Pt3Al in Pm-3m, +1.6% biaxial strain in the (110) plane, other dimensions held; MEAM (force field) (remark: without LO-TO splitting); highest phonon wavenumber at q = 0 (without LO–TO splitting): 340 cm⁻¹
TaVIr₆Al₄ in I4/mmm, +2.4% uniaxial strain along [001], other dimensions held; DFT (PBEsol) (remark: without LO-TO splitting); highest phonon wavenumber at q = 0 (without LO–TO splitting): 379 cm⁻¹
SrLa2SnO6 in R-3; DFT (PBEsol) (remark: without LO-TO splitting); highest phonon wavenumber at q = 0 (without LO–TO splitting): 604 cm⁻¹
Na₄Ta₃NbO₁₂ in Im3̄m; r2SCAN meta-GGA (remark: without LO-TO splitting); highest phonon wavenumber at q = 0 (without LO–TO splitting): 950 cm⁻¹
RbYS₂ in R3m; DFT (PBEsol) (remark: without LO-TO splitting); highest phonon wavenumber at q = 0 (without LO–TO splitting): 269 cm⁻¹
Zn2SSe in Pmn21; r2SCAN meta-GGA (remark: without LO-TO splitting); highest phonon wavenumber at q = 0 (without LO–TO splitting): 315 cm⁻¹
Ti4PdAu in Cmmm; HISS (remark: without LO-TO splitting); highest phonon wavenumber at q = 0 (without LO–TO splitting): 344 cm⁻¹
TiCu₂Al in Fm3̄m, +1.5% uniaxial strain along [110]; vdW-DF2 (remark: without LO-TO splitting); highest phonon wavenumber at q = 0 (without LO–TO splitting): 254 cm⁻¹
Cs₃RbN₆Br₂ in P4; PET-OMat-S (machine-learned potential) (remark: without LO-TO splitting); highest phonon wavenumber at q = 0 (without LO–TO splitting): 2130 cm⁻¹
LaTaO4 in C2/m; DFT (PBEsol) (remark: without LO-TO splitting); highest phonon wavenumber at q = 0 (without LO–TO splitting): 802 cm⁻¹; vs experimental value: LaTaO4 (P21/c): highest zone-centre phonon 832 cm⁻¹ (polycrystal, 97.5% dense, infrared reflectivity fit)
Mg2V2O7 in C2/m; PET-MAD-S 1.6+D3(BJ) (machine-learned potential) (remark: without LO-TO splitting); highest phonon wavenumber at q = 0 (without LO–TO splitting): 902 cm⁻¹
Sn₃Si₄C₃ in R3m, +3% biaxial strain in the (0001) plane, other dimensions held; DFT (PBEsol) (remark: without LO-TO splitting); highest phonon wavenumber at q = 0 (without LO–TO splitting): 824 cm⁻¹
BeAg₂GeTe₃Se in P1, -1.5% biaxial strain in the (001) plane; HSE06 hybrid DFT (remark: without LO-TO splitting); highest phonon wavenumber at q = 0 (without LO–TO splitting): 470 cm⁻¹
Cs₂AlH₅ in P4/mmm; DFT (PBEsol) (remark: without LO-TO splitting); highest phonon wavenumber at q = 0 (without LO–TO splitting): 1467 cm⁻¹
KMg₄SbBi₂ in P4/mmm, +0.8% uniaxial strain along [001]; r2SCAN meta-GGA (remark: without LO-TO splitting); highest phonon wavenumber at q = 0 (without LO–TO splitting): 268 cm⁻¹
A15 Nb₃Au, +3% biaxial strain in the (111) plane, other dimensions held; PET-OMat-S (machine-learned potential) (remark: without LO-TO splitting); highest phonon wavenumber at q = 0 (without LO–TO splitting): 219 cm⁻¹
SrCuPb in P6₃/mmc; PET-MAD-S 1.6 (machine-learned potential) (remark: without LO-TO splitting); highest phonon wavenumber at q = 0 (without LO–TO splitting): 157 cm⁻¹
CdBeZn₂S₄ in P3m1; DFT (PBEsol) (remark: without LO-TO splitting); highest phonon wavenumber at q = 0 (without LO–TO splitting): 584 cm⁻¹
CdZn5O6 in C222; r2SCAN meta-GGA (remark: without LO-TO splitting); highest phonon wavenumber at q = 0 (without LO–TO splitting): 541 cm⁻¹
B₃PAsSb in P3m1; DFT (PBEsol) (remark: without LO-TO splitting); highest phonon wavenumber at q = 0 (without LO–TO splitting): 774 cm⁻¹
rutile GeO2 in P42/mnm, +4.5% shear strain between [001] and [110]; r2SCAN+D3(BJ) (remark: without LO-TO splitting); highest phonon wavenumber at q = 0 (without LO–TO splitting): 866 cm⁻¹; vs experimental value: unstrained GeO2 (rutile-type, P42/mnm): highest zone-centre phonon 873 cm⁻¹ (300 K, micro-Raman spectroscopy)
Lu₂AsBi in R3̄m; HISS+SOC (remark: without LO-TO splitting); highest phonon wavenumber at q = 0 (without LO–TO splitting): 171 cm⁻¹
AgInCl₄ in I4̄, at 1.5 GPa; DFT-LDA (remark: without LO-TO splitting); highest phonon wavenumber at q = 0 (without LO–TO splitting): 321 cm⁻¹
InSnSe₃ in P3̄1m; DFT-LDA (remark: without LO-TO splitting); highest phonon wavenumber at q = 0 (without LO–TO splitting): 233 cm⁻¹